First-principles data

r²SCAN+D3(BJ)-ATM gives ZrTe2S (P2_1/m, no. 11) a density of states within about 0.2 eV of the Fermi level of 0.152 states/eV per atom.

PBEsol gives Hf2ZrNi4Sb4 (I-42m, no. 121) a bulk modulus of 123 GPa.

HSE06 predicts that GeMoO4 (I4_1md, no. 109) has a largest spin moment on one atom of 1.264 μB.

v2-sregTM predicts that ordered Hf0.25Zr0.75Br2 (R3m, no. 160) has an electron effective mass of 0.60 m_e.

r2SCAN gives ordered Mg0.5Zn0.5Se (Pmma, no. 51) a density of 4.550 g/cm³, a mean distance to the nearest neighbour of 2.446 Å, a lattice constant a of 6.843 Å, a lattice constant b of 3.904 Å, a lattice constant c of 6.766 Å and a mean distance from the Zn site to its 3 nearest neighbours of 2.360 Å.

PBEsol gives LiTl2GaF6 (P-3m1, no. 164) a mean electronic relative permittivity of 2.951, a long-wavelength refractive index (mean over directions) of 1.718 and a birefringence (extraordinary less ordinary index) of -0.061.

mBEEF predicts that zinc telluride (ZnTe) (-1% biaxial strain in the (001) plane) has a calculated band gap of 1.66 eV. As measured, unstrained ZnTe (sphalerite, F-43m) has a band gap of 2.25 eV (at Γ).

r2SCAN gives ordered In0.8Al0.2As (R3m, no. 160) a lowest optical phonon at the zone centre (negative if imaginary) of 33.84 cm⁻¹.

LDA gives Y2BiSbSe6 (Pm, no. 6) a calculated smallest direct gap of 0.757 eV.

HSE06 gives TaTiN2 (P321, no. 150) a formation energy of -1.42 eV/atom.

PBEsol gives Ba2LiAuAs2 (P-6m2, no. 187) (remark: without LO-TO splitting) a highest zone-center phonon of 350 cm-1.

AM05 gives Ga3Al3P4As2 (Pmm2, no. 25) (remark: doubtful: it includes the strain energy of another functional's geometry) a formation energy of -0.43 eV/atom.

PBEsol predicts that Y3N2 (C2/m, no. 12) has a volume of 17.9 Å³/atom.

OFR2 predicts that YRhAgZn (F-43m, no. 216) has a density of states within about 0.2 eV of the Fermi level of 0.574 states/eV per atom and a mean Fermi velocity of 5.500 10⁵ m/s.

r²SCAN+rVV10 predicts that SrCa2Zn2P4 (C2/m, no. 12) (remark: doubtful: it includes the strain energy of another functional's geometry) has an energy of mixing from Sr3Zn2P4 and Ca3Zn2P4 in the C2/m structure of 25.73 meV/atom.

r2SCAN gives ordered In1.5Al0.5Se3 (R3, no. 146) (remark: without LO-TO splitting) a highest zone-center phonon of 254 cm-1.

PBEsol gives BaAl2 (Fd-3m) a formation energy of -0.26 eV/atom.

HSE06 predicts that SrMgZn (P4/nmm, no. 129) has a density of states within about 0.2 eV of the Fermi level of 0.506 states/eV per atom.

PBEsol gives SiC3O8 (C2, no. 5) a bulk modulus of 90 GPa.

LDA predicts that PdTe2 (P-3m1) (remark: without LO-TO splitting) has a highest zone-center phonon of 189 cm-1.

PBEsol predicts that TaFePtPd (I-4m2, no. 119) (-1% biaxial strain in the (001) plane) has a volume of 14.2 Å³/atom.

PBEsol gives RbMg4Bi3 (P4/mmm, no. 123) a formation energy of -0.35 eV/atom.

AM05 predicts that Ca3HfZr2N6 (C2/m, no. 12) (remark: doubtful) has an electron effective mass of 0.25 m_e.

vdW-DF-cx predicts that GeSnTeSe (Cm) has an electron effective mass of 0.16 m_e.

optB86b-vdW predicts that Ti2As (P4/nmm) has a volume of 15.8 Å³/atom.

r2SCAN predicts that CaWO4 (I41/a) (remark: without LO-TO splitting) has a highest zone-center phonon of 925 cm-1. In the lab, it shows a highest zone-centre phonon of 911 cm⁻¹ (room-temperature Raman scattering).

MGGAC predicts that H2GaBr5 (P1) (remark: doubtful) has a hole mass (harmonic mean over directions) of 1.792 m_e.

PBEsol gives BaZnS2 (R-3m, no. 166) a bulk modulus of 29 GPa.

PET-OMAD-S (machine-learned potential) gives BaBe2N2 (I4/mcm, no. 140) a volume of 13.2 Å³/atom.

r2SCAN predicts that Sn2OFBr (Cmme) has a lowest optical phonon at the zone centre (negative if imaginary) of -33.32 cm⁻¹, a mean electronic relative permittivity of 5.562 and a long-wavelength refractive index (mean over directions) of 2.358.

PBEsol gives WNb5C6 (P-6m2, no. 187) a volume of 11.1 Å³/atom.

rMS-RPBEl gives TaAsO5 (P4/nmm, no. 129) (remark: doubtful: it includes the strain energy of another functional's geometry) a formation energy of -1.81 eV/atom.